DFT results

We ran r2SCAN+U on O'3-NaNiO2 in C2/m and found that its maximum on-site magnetic moment is 0.99 μ_B, its volume magnetization μ_0M is 0.00 T and its energy change from FM to the most stable non-FM ordering is -4.3 meV per magnetic atom. In experiments on it, the ordered moment is 1 μB (monoclinic Jahn-Teller distorted layered structure, powder, for Ni, neutron diffraction).
We ran r2SCAN on monoclinic VCaC in C2/m and found that its formation enthalpy is -0.12 eV atom⁻¹.
When orthorhombic FeCsSe2 in Immm is calculated with r2SCAN, the formation enthalpy is -0.99 eV atom⁻¹.
When Al2B in P21/c is calculated with r2SCAN, the volume is 13.3 Å³/atom.
We ran r2SCAN on half-Heusler CoZrAs and found that its shear modulus G is 90 GPa and its modulus of elasticity is 228 GPa.
When monoclinic NiY2SiO6 in P2_1/c is calculated with r2SCAN+U, the volume is 10.4 Å³/atom.
We ran r2SCAN on FeGa2Sn in P-1 and found that its density is 6.83 g/cm^3, its signed distance to the hull of all other phases (positive above) is 106 meV/atom, its cohesive energy is 3.38 eV atom⁻¹ and its Fermi-level density of states is 0.15 per eV per atom.
We ran r2SCAN+U on orthorhombic AlMn2NiLi2O8 in P2_12_12_1 and found that its density is 4.25 g/cm^3 and its signed distance to the hull of all other phases (positive above) is 9 meV/atom.